Simulation summary

Task: estimate the PBE+D3(BJ) result for a neutral Sn interstitial in TiSnSe4 [P3m1] (24-atom cell, from the pure elements).
Answer: formation energy 0.32 eV

Task: estimate the DFT (LDA) result for the (001) surface of NiPd [C2/m, monoclinic] (8.6 Å thick).
Answer: electronic density of states near the Fermi level (within about 0.2 eV) 1.594 states/eV per atom, near-EF spin polarization -76.25 % and largest single-site spin moment (m_max) 0.807 Bohr magnetons

Task: estimate the DFT (PBEsol) result for the (100) surface of LaSi2NbO8 [I-4m2] (10.3 Å film).
Answer: avg. NN distance rNN 1.736 Å, geometric slab thickness excluding atomic radii 9.231 Å and shortest nearest-neighbor distance 1.598 Å

Task: estimate the WC result for the (11-20) surface of AlGaSbAs [R3m, rhombohedral] (8.3 Å thick).
Answer: conduction band minimum below the vacuum level 4.09 eV

Q: What does DFT (PBE) give for the (010) surface of Nb2WCN2 [Amm2] (7.3 Å film)?
A: The WF is 4.19 eV.

Q: What does MS2 give for the (001) surface of RhSi [P21/c] (10.2 Å film)?
A: The computed band gap is 0.00 eV.

Task: estimate the DFT (r2SCAN) result for the (100) surface of CoThSi3 [I4mm, tetragonal] (8.3 Å thick).
Answer: WF 3.85 eV

Q: What does PBEsol+D3(BJ) give for the (110) surface of beta-mercuric sulfide (22.9 Å thick) (remark: doubtful: the gap is so narrow that the bands may be crossed or inverted)?
A: The computed lowest direct band-gap energy E_dir is 0.128 eV.
When HgS (F-43m) is measured, the optical gap is 0.54 eV (film, absorption edge from transmission and reflection).

Task: estimate the HSE06@PBE result for the (010) surface of LiCa4GaAs4 [Cm] (8.5 Å film).
Answer: computed band gap 1.00 eV

Q: What does DFT (PBE) give for the (110) surface of ReMoS2Te2 [Imm2, orthorhombic] (10.2 Å thick)?
A: The specific surface energy is 0.41 J m-2.

Q: What does PBE+rVV10L give for the (10-10) surface of carborundum [P63/mmc, hexagonal] (4.9 Å thick)?
A: The conduction band minimum below the vacuum level is 5.77 eV.
As measured, SiC (4H, P63mc) has an electron affinity of 3.55 eV.

Task: estimate the DFT (PBEsol) result for Li9P2N [R-3m, rhombohedral] (remark: doubtful: the cell and its end members may not have kept one structure).
Answer: energy relative to the composition-weighted average of Li3N and Li3P in their P6/mmm forms 39.03 meV/atom

Task: estimate the DFT (r2SCAN) result for a neutral S-site vacancy (site 2 of 2) in lithium gallium sulfide [Pna21, orthorhombic] (32-atom cell, chemical potentials of the pure elements).
Answer: formation energy 3.07 eV

Task: estimate the rSCAN result for a neutral O interstitial defect in diiridium phosphide [Fm-3m, cubic] (P-rich limit, 24-atom supercell) (remark: doubtful: it includes the strain energy of another functional's geometry).
Answer: formation energy 1.93 eV

Task: estimate the DFT (PBE) result for the (110) surface of hafnium orthosilicate [F-43m, cubic] (11.7 Å thick).
Answer: specific surface energy 1.54 J m-2

Q: What does MACE-MPA-0 (machine-learned potential) give for the (010) surface of SnGeSb2Te5 [Cm] (6.1 Å film)?
A: The specific surface energy is 0.08 J m-2.